SevenNet-0 (machine-learned potential) run on HfMo3N4 [Cmmm] (remark: doubtful: it relaxed to a cell whose proportions differ from the given one's by over 8%) finished: ΔE_f = -0.63 eV per atom
PET-OMat-S (machine-learned potential) run on ScTi3N4 [Pm-3m], on the lattice of ScAl3N4 finished: shear modulus (VRH average) = 188.0 GPa, Young's modulus (Voigt–Reuss–Hill average) = 472.7 GPa, elastic stiffness coefficient c11 = 667.2 GPa, elastic stiffness coefficient c12 = 152.5 GPa, elastic stiffness coefficient c44 = 152.1 GPa
LAK run on MgCo6P4 [P-6m2], -1% uniaxial strain parallel to [0001] finished: density of states N(E) averaged over approximately E_F ± 0.4 eV = 0.571 states/eV per atom, elastic strain energy = 0.653 meV per atom, stress along the uniaxial loading direction (positive for tension) = -2.142 GPa
PET-OMAD-S+D3(BJ) (machine-learned potential) run on In2PI [R3m] finished: volume = 31.1 A^3/atom
GGA-PBEsol run on InGaSb2 [P3m1], (0001) in-plane biaxial strain of +1% (remark: without LO-TO splitting) finished: maximum zone-center phonon frequency (no LO-TO splitting) = 206 cm⁻¹
GGA-PBEsol run on Sr2ZrSnO6 [I4/m] (remark: doubtful) finished: hole conductivity effective mass (directional harmonic mean) = 2.325 m₀
r2SCAN meta-GGA run on Mn3Co3GaPb [P4mm] finished: calculated VBM–CBM gap = 0.00 eV
GW (G0W0 from PBE) run on cubic ZrO2 [Fm-3m] finished: calculated smallest valence-to-conduction band gap at the same k-point = 5.133 eV [measured: ZrO2 (monoclinic, P21/c): smallest direct gap 5.3 eV (electron energy loss spectroscopy)]
PET-MAD-S 1.6 (machine-learned potential) run on CdZn4S5 [R3m] finished: elastic stiffness coefficient c44 = 22.87 GPa
rev-vdW-DF2 run on SnPtSe4 [P-3m1], (0001) in-plane biaxial strain of +1.5% finished: density of states N(E) averaged over approximately E_F ± 0.2 eV = 0.220 states/eV per atom
HSE06@PBE run on HfGeTe4 [Cmc2_1], (010) in-plane biaxial strain of +1.5% finished: calculated smallest valence-to-conduction band gap at the same k-point = 0.542 eV
rev-vdW-DF2 run on GeBi3SbSe7 [P3m1] finished: density = 6.928 g/cm3, average nearest-neighbor distance ⟨d_NN⟩ = 2.869 Å, a-axis lattice constant = 4.114 Å, c-axis length = 22.47 Å, average Se-site bond length (first coordination sphere) = 2.937 Å
PET-MAD-S 1.6 (machine-learned potential) run on α-GeTe finished: lowest zone-center optical phonon frequency (negative if imaginary) = 112.0 cm⁻¹
r2SCAN meta-GGA run on B2 AuZn [Pm-3m] (remark: without LO-TO splitting) finished: maximum zone-center phonon frequency (no LO-TO splitting) = 137 cm⁻¹
revPBE run on K2AgSbS4 [Fddd] finished: electron effective mass = 0.49 m₀
DFT-LDA run on tetrataenite (NiFe) finished: density of states N(E) averaged over approximately E_F ± 0.2 eV = 0.668 states/eV per atom, mean Fermi velocity ⟨v_F⟩ = 4.337 10⁵ m/s, spin polarization near the Fermi level = -18.09 %, highest spin magnetic moment among all atomic sites = 2.412 Bohr magnetons [measured: Fe0.5Ni0.5 (alloy, Fm-3m): ordered moment 2.54 μB (single crystal, for Fe, 300 K, disordered, neutron scattering)]